Simulation summary

* Sn2In6Co (P-62m): r²SCAN volume 23.9 Å³/atom
* Cu2CaLiCl6 (P-1): r2SCAN+U volume 22.8 Å³/atom
* La2Y3Pd2 (C2/m): r²SCAN volume 28.6 Å³/atom
* BaCuCrSe3 (Cmcm): r²SCAN volume 22.8 Å³/atom
* Al8Eu3La (R3m): r²SCAN volume 21.8 Å³/atom
* Ca6Te5Se (C2/m): r2SCAN+rVV10 volume 30.9 Å³/atom
* Sn3CaBa (Cmcm): r²SCAN volume 34.2 Å³/atom; vs experiment: Sn3CaBa (Cmce): volume = 32.46 Å³/atom (293 K, diffraction)
* TlK3Te4 (Immm): r2SCAN+rVV10 volume 41.8 Å³/atom